Computed values

- rhombohedral Ag2InSb [R-3m]: MS0 formation energy 0.08 eV/atom
- orthorhombic YGe3 [Cmcm], (010) plane strained biaxially by +2.4%: MACE-MPA-0 (machine-learned potential) (remark: without LO-TO splitting) highest zone-center phonon 189 cm-1
- monoclinic lead sulfide [P2_1/m], at p = 3 GPa: DFT-PBEsol (remark: without LO-TO splitting) highest zone-center phonon 262 cm-1 [observed: PbS (Fm-3m) at ambient pressure: highest zone-centre phonon 65 cm⁻¹ (at 300 K)]
- triclinic CdRbAsBr3Cl3 [P1]: DFT-HSE06 electron effective mass 1.28 m_e
- tetragonal AlInHf2 [I-4m2]: DFT-r2SCAN density of states within about 0.2 eV of the Fermi level 0.363 states/eV per atom, mean Fermi velocity 3.914 10⁵ m/s, Drude plasma energy (mean over directions) 2.826 eV, Drude plasma energy (in the basal plane) 2.602 eV, Drude plasma energy (along c) 3.228 eV, resistivity times mean free path, ρλ (mean over directions) 30.49 10⁻¹⁶ Ω m²
- δ-AuSn [P63/mmc]: DFT-HSE06 formation energy -0.14 eV/atom [observed: formation enthalpy -30.5 kJ/mol (at 273 K, by metal solution calorimetry)]
- alpha-Si3N4 [P31c]: r2SCAN+SOC formation energy -1.28 eV/atom [observed: formation enthalpy -828.7 kJ/mol (powder, 298.15 K, fluorine combustion calorimetry)]
- trigonal zinc silicon nitride [P3m1], under uniaxial strain of -0.75% in the [11-20] direction: MACE-MPA-0 (machine-learned potential) energy relative to the unstrained cell 0.472 meV/atom, uniaxial stress, positive in tension -1.870 GPa